{"compound": "PbAl2Te4", "space_group": "Cccm", "method": "HSE06 with spin-orbit coupling", "theoretical bandgap [eV]": 1.4}
{"compound": "vacancy-ordered double perovskite Cs2PtBr6", "method": "rev-vdW-DF2", "magnetic moment per atom [μB/atom]": 0.0}
{"compound": "Hf5Ru11B4", "space_group": "P4/m", "method": "DFT-r2SCAN", "formation energy from the elements [eV/atom]": -0.6}
{"compound": "Bi2InS4Cl", "space_group": "C2/m", "method": "r²SCAN+rVV10", "cell volume per atom [Å^3/atom]": 23}
{"compound": "ScIr3", "space_group": "P4/mmm", "method": "DFT-r2SCAN", "shear modulus of elasticity [GPa]": 142, "Young's modulus (Y) [GPa]": 361}
{"compound": "HfRhIn", "space_group": "F-43m", "method": "DFT-r2SCAN", "cell volume per atom [Å^3/atom]": 21}
{"compound": "ordered WTe1.5S0.5", "space_group": "Cm", "method": "r²SCAN+rVV10", "cell volume per atom [Å^3/atom]": 24}
{"compound": "Li2MgSi", "space_group": "F-43m", "system": "start: r²SCAN", "method": "G0W0@r²SCAN", "min. Eg^dir (G0W0, r2SCAN start) [eV]": 2.70, "offset of the smallest direct gap above the band gap in G0W0 starting from r2SCAN [eV]": 2.09}
{"compound": "Na2Zn6O7", "space_group": "P-6", "method": "DFT-HSE06", "theoretical bandgap [eV]": 2.7}
{"compound": "Sr2Mn2RhSb4", "space_group": "P4mm", "method": "DFT-r2SCAN", "formation energy from the elements [eV/atom]": -0.7}
{"compound": "ordered Sn0.2Ge0.8Te", "space_group": "I4/m", "method": "r²SCAN+rVV10", "theoretical minimum direct band gap [eV]": 0.09}
{"compound": "Na3Sb7", "space_group": "P63mc", "system": "spin-unpolarized", "method": "DFT-r2SCAN", "D_calc [g/cm3]": 3.70, "cohesive energy (E_coh) [eV/atom]": 2.31}
{"compound": "Ac5SbSe4", "space_group": "C2/m", "method": "r²SCAN+rVV10", "magnetic moment per atom [μB/atom]": 0.0}
{"compound": "MnPtO4", "space_group": "Fdd2", "method": "DFT-r2SCAN", "maximum local moment m_max [μ_B]": 2.43, "volume magnetization μ0M [T]": 0.00, "energetic preference for ferromagnetism over the lowest-lying alternative ordering [meV per magnetic atom]": -19.4}
{"compound": "B1 RbCl", "method": "DFT-HSE06", "theoretical bandgap [eV]": 6.3, "experimental value": "band gap 8.5 eV"}
{"compound": "Na3P", "space_group": "Fm-3m", "method": "DFT-HSE06", "cell volume per atom [Å^3/atom]": 21, "experimental value": "Na3P (P63/mmc): volume 23.32 Å³/atom (165 K, diffraction)"}